- Bi3SbTe6 (space group Pm), +2.4% axial strain in the [100] direction: PET-MAD-S 1.6+D3(BJ) (machine-learned potential) volume per atom 35 Å3/atom
- wurtzite BP (space group P63mc): LAK ΔHf -0.5 eV per atom [experiment: BP (phase not stated): formation enthalpy -27.6 kcal/mol (298 K, crystalline, fluorine bomb calorimetry)]
- CdAs2O6 (space group P-31m), (0001) biaxial strain, ε = +1.5%: PET-MAD-S 1.6+D3(BJ) (machine-learned potential) volume per atom 11 Å3/atom [experiment: unstrained CdAs2O6 (P-31m): volume 10.91 Å³/atom (293 K, diffraction)]
- HfGeO4 (space group P-4m2): SevenNet-0 (machine-learned potential) volume per atom 11 Å3/atom [experiment: HfGeO4 (I41/a): volume 10.34 Å³/atom (diffraction)]
- GaN (space group P63/mmc): rev-vdW-DF2 (remark: doubtful) hole effective mass mh* harmonically averaged over directions 1.601 m_0 [experiment: GaN (zincblende, wurtzite): hole mass 0.6 m_e (300 K)]
- ordered AlP0.875As0.125 (space group Pmm2), +2% uniaxial deformation along [010], cell otherwise fixed: PBE0@PBE calculated band gap 2.8 eV
- SnGe (space group R-3m): PBE+SOC near-Fermi-level density of states (DOS, window half-width ≈ 0.2 eV) 0.043 states/eV per atom
- Pt2CuAl (space group P4/mmm), +1.2% uniaxial strain along [001]: PBEsol (remark: without LO-TO splitting) highest-frequency Γ mode without LO–TO splitting 261 cm⁻¹
- Ru6GeSi2 (space group P-62m), lattice fixed to that of Pt6GeSi2: PBE mean NN distance 2.542 angstrom, average first-shell bond length around the Ru site 2.784 angstrom
- FeNiAsCl (space group Pmm2): rev-vdW-DF2 (remark: not the ground state) unit-cell parameter a 3.486 angstrom, b-axis lattice constant 3.530 angstrom, lattice parameter c 5.804 angstrom, D_calc 5.231 g/cc, mean NN distance 2.357 angstrom
- ordered In0.5Al0.5N (space group Pmn21), (001) biaxial strain, ε = -3%: PBE longest In–neighbour distance in the first coordination sphere 2.162 angstrom, strain perpendicular to the (001) plane 2.055 %
- LaCu2 (space group P6/mmm): PBEsol near-Fermi-level density of states (DOS, window half-width ≈ 0.2 eV) 0.613 states/eV per atom, mean carrier speed at the Fermi energy 5.371 10⁵ m/s
- CdAlS2Cl (space group P2/m): r2SCAN (remark: doubtful: it includes the strain energy of another functional's geometry) ΔHf -0.9 eV per atom
- Si4C3Ge (space group P-4m2): revPBE (remark: doubtful: it includes the strain energy of another functional's geometry) ΔHf 0.1 eV per atom
- Sn3SiGe2 (space group Imm2), -2% biaxial strain in the (001) plane: LDA strain energy per atom 7.069 meV/atom, average in-plane stress (tensile positive) -2.181 GPa
- TaN (space group P-62m): PBEsol volume per atom 11 Å3/atom [experiment: volume 11.34 Å³/atom (diffraction)]